DFT results

In the lab, bulk ZnSe (wurtzite, P63mc) shows a band gap of 2.8 eV. We ran revPBE+D3(BJ) on the (10-10) surface of wurtzite ZnSe (space group P63mc) (10.5 Å film) and found that its calculated energy band gap is 1.74 eV.
We ran vdW-DF-cx on a 2D slab of trigonal CaH2O2 (space group P-3m1) (1 layer) and found that its calculated energy band gap is 4.06 eV.
Measurements on SnSSe (alloy, P-3m1) find a band gap of 1.59 eV (nanostructure, diffuse reflectance). We ran r²SCAN+D3(BJ) on Janus SnSSe (space group P3m1) and found that its calculated energy band gap is 1.05 eV.
Experimentally, bulk GaN (wurtzite, P63mc) has a band gap of 3.4 eV (optical). When the wurtzite GaN(10-10) surface (space group P63mc) (5.6 Å film) is calculated with HSE06@PBE, the calculated energy band gap is 2.95 eV.
We ran PBE+SOC on tetragonal Cs2InBiBr5Cl (space group I4mm) (remark: doubtful: the gap is so narrow that the bands may be crossed or inverted) and found that its calculated energy band gap is 0.07 eV.
When a (010) slab of AuSe (about 8 Å thick, with Cu for the outermost Au) is calculated with HSEsol, the calculated energy band gap is 0.00 eV.
When trigonal ScIn2Y3Al6N12 (space group P31m) is calculated with PBE0, the calculated energy band gap is 3.68 eV.
We ran DFT-LDA on tetragonal TiRuNiAl (space group P4mm) and found that its calculated energy band gap is 0.00 eV.
We ran DFT (PBE) on the monoclinic NiFe(100) surface (space group C2/m) (12.4 Å film) and found that its calculated energy band gap is 0.00 eV.
Measurements on bulk AgInO2 (3-layer polytype, R-3m) find a band gap of 2.1 eV (powder, diffuse reflectance). When the delafossite AgInO2(10-10) surface (5.8 Å film) is calculated with DFT (PBE), the calculated energy band gap is 0.00 eV.
When the trigonal Rb2SnF6(10-10) surface (space group P-3m1) (21.4 Å film) is calculated with DFT-LDA, the calculated energy band gap is 4.85 eV.
We ran r2SCAN meta-GGA on a (010) slab of FeNiB2 (about 7 Å thick (on the ordered crystal's own axes)) and found that its calculated energy band gap is 0.00 eV.
When the orthorhombic CsPbBr3(010) surface (space group Pnma) (7.0 Å film) is calculated with PBEsol+D3, the calculated energy band gap is 3.06 eV.
When a 2D slab of monoclinic MoWTe4 (space group C2/m) (2 layers) is calculated with DFT-LDA, the calculated energy band gap is 0.95 eV.
We ran DFT (PBE) on the (10-10) surface of Na3LiI4 (space group R-3m) (5.2 Å film) and found that its calculated energy band gap is 3.05 eV.
When a 2D slab of monoclinic SnGeSb4Te8 (space group Cm) (1 layer) is calculated with HSE06@PBE, the calculated energy band gap is 0.47 eV.